Calculated properties

## NbWMo<sub>2</sub>Se<sub>8</sub> in #44
PET-MAD-S 1.6 (machine-learned potential) results
remark: doubtful: it includes the strain energy of another functional's geometry
formation enthalpy: -0.77 eV per atom

## orthorhombic perovskite strontium molybdate(IV) in #74, +1.6% biaxial strain in the (001) plane
PBEsol+DMFT results
largest long-lived d-shell local moment in the paramagnetic state: 0.539 μ_B
maximum equal-time d-shell moment: 1.780 μ_B
mass enhancement m*/m: 1.558

## Y<sub>4</sub>IrS<sub>3</sub> in #65
SevenNet-0 (machine-learned potential) results
shear modulus (VRH average): 30.60 GPa
Hill Young's modulus E<sub>H</sub>: 80.74 GPa
Poisson's ratio (Voigt–Reuss–Hill average): 0.320
v<sub>L</sub> (polycrystal): 4.379 km/s
transverse elastic wave velocity in the polycrystal: 2.255 km/s
elastic-constant Debye temperature T<sub>D</sub>: 267.4 K

## KSrBi in #129
PET-OMAD-S+D3(BJ) (machine-learned potential) results
average volume per atom: 41.4 Å³ per atom

## CdPo in F-43m
PET-MAD-S 1.6 (machine-learned potential) results
average volume per atom: 38.0 Å³ per atom
expt.: volume = 37.01 Å³/atom (diffraction)

## TiAg<sub>3</sub> in #129
r2SCAN results
length of lattice vector a: 2.884 angstrom
c: 16.57 angstrom
mass per unit volume: 8.953 g cm⁻³
mean nearest-neighbour distance: 2.860 angstrom

## Cs<sub>2</sub>TlPO<sub>4</sub> in #44
SCAN results
formation enthalpy: -2.16 eV per atom

## In<sub>3</sub>N<sub>2</sub>Sb in #157, +1% uniaxial strain along [0001]
vdW-DF2 results
calculated bandgap: 0.00 eV